{"formula": "TiB4", "sg": "Immm", "xc": "DFT-r2SCAN", "electronic DOS in a window of about ±0.2 eV centered on the Fermi energy [states/eV per atom]": 0.238}
{"formula": "In3AlGa2P3Sb3", "sg": "P31m", "case": "P31m order with 67% unlike pairs", "xc": "PET-MAD-S 1.6 (machine-learned potential)", "atomic volume [Å³/atom]": 27.3}
{"formula": "Hf3ZrO8", "sg": "Amm2", "case": "+3% biaxial strain in the (001) plane", "xc": "GW (G0W0 from HSE06)", "calculated smallest direct gap [eV]": 6.012}
{"formula": "Ti2NbSb", "sg": "Ama2", "case": "-2.25% biaxial strain in the (001) plane", "xc": "DFT-HSE06", "electronic DOS in a window of about ±0.2 eV centered on the Fermi energy [states/eV per atom]": 0.768}
{"formula": "Hf5Mn4Ru", "sg": "P4/mmm", "xc": "DFT-PBEsol", "remark": "without LO-TO splitting", "highest phonon wavenumber at q = 0 (without LO–TO splitting) [cm^-1]": 229}
{"formula": "AlB2-type zirconium diboride", "case": "+2% uniaxial strain along [0001]", "xc": "DFT-r2SCAN", "electronic DOS in a window of about ±0.2 eV centered on the Fermi energy [states/eV per atom]": 0.099, "elastic strain energy [meV/atom]": 4.908, "uniaxial stress (+ tensile, − compressive) [GPa]": 7.662}
{"formula": "ordered Mg0.8Zn0.2Te", "sg": "R3m", "xc": "DFT-PBEsol", "direction-averaged hole mass mh (harmonic mean) [m_0]": 0.354, "modulus of rigidity (Hill average) [GPa]": 13.09, "E_Hill [GPa]": 35.27, "c11 [GPa]": 59.09, "c12 [GPa]": 28.88}
{"formula": "Ni2In3", "sg": "P-3m1", "case": "-0.75% uniaxial strain along [11-20]", "xc": "DFT-r2SCAN", "electronic DOS in a window of about ±0.2 eV centered on the Fermi energy [states/eV per atom]": 0.313, "elastic strain energy [meV/atom]": 0.365, "uniaxial stress (+ tensile, − compressive) [GPa]": -0.937}
{"formula": "Ba2Bi2O5", "sg": "P21/c", "case": "+1.5% uniaxial strain along [010], other dimensions held", "xc": "SevenNet-0+D3(BJ) (machine-learned potential)", "elastic strain energy [meV/atom]": 1.475, "uniaxial stress (+ tensile, − compressive) [GPa]": 1.654}
{"formula": "BaTa4O6", "sg": "P4/mmm", "xc": "HSEsol", "electronic DOS in a window of about ±0.4 eV centered on the Fermi energy [states/eV per atom]": 0.135}
{"formula": "Ga6PSb5", "sg": "Pmmm", "xc": "DFT-PBEsol", "electronic DOS in a window of about ±0.4 eV centered on the Fermi energy [states/eV per atom]": 0.485}
{"formula": "HfCr3C2N2", "sg": "R-3m", "xc": "DFT-r2SCAN", "remark": "not the ground state; doubtful", "atomic volume [Å³/atom]": 9.9}
{"formula": "SnSSe", "sg": "C2/m", "xc": "r²SCAN+D3(BJ)", "average nearest-neighbor distance at the 6-coordinate Sn site [Å]": 2.641}
{"formula": "CaGe2Te3", "sg": "Immm", "xc": "DFT-PBEsol", "remark": "doubtful", "electron effective mass [m_0]": 0.11}
{"formula": "Pd4MnNi4", "sg": "I4/mmm", "xc": "DFT-HSE06", "remark": "doubtful: it includes the strain energy of another functional's geometry", "E_f [eV atom⁻¹]": -0.30}
{"formula": "Cs3Bi", "sg": "P63/mmc", "case": "on the lattice of Fr3Bi", "xc": "DFT-HSE06", "calculated smallest direct gap [eV]": 0.407}
{"formula": "UIr", "sg": "P21/c", "xc": "DFT-PBEsol", "electronic DOS in a window of about ±0.4 eV centered on the Fermi energy [states/eV per atom]": 2.445, "spin polarisation of the electronic states near the Fermi level [%]": 41.30, "highest spin magnetic moment among all atomic sites [μ_B]": 1.135, "experiment": "ordered moment = 0.6 μB (for U)"}
{"formula": "Mo16AgAu", "sg": "C2/m", "case": "+1.6% uniaxial strain along [100]", "xc": "HSE12", "electronic DOS in a window of about ±0.4 eV centered on the Fermi energy [states/eV per atom]": 0.595}
{"formula": "Ac2O3", "sg": "P-3m1", "xc": "DFT-HSE06", "electron effective mass [m_0]": 0.31}
{"formula": "AgCoRhF6", "sg": "P312", "xc": "r²SCANh", "highest spin magnetic moment among all atomic sites [μ_B]": 2.784, "median optical transition energy [eV]": 9.000}
{"formula": "RuPd3Co2Si3", "sg": "Amm2", "xc": "DFT-PBEsol", "magnetic moment per atom [μ_B/atom]": 0.13}
{"formula": "Cs2LiMnCl6", "sg": "Fm-3m", "xc": "SevenNet-l3i5 (machine-learned potential)", "longitudinal acoustic velocity (polycrystalline average) [km/s]": 3.396, "transverse sound velocity vt of the polycrystalline aggregate [km/s]": 1.779, "Debye characteristic temperature from elastic data [K]": 197.2}
{"formula": "GaSF", "sg": "P3m1", "case": "at 0.5 GPa", "xc": "rVV10", "atomic volume [Å³/atom]": 19.4}
{"formula": "TaIr2", "sg": "P6422", "xc": "DFT-r2SCAN", "E_f [eV atom⁻¹]": -0.44}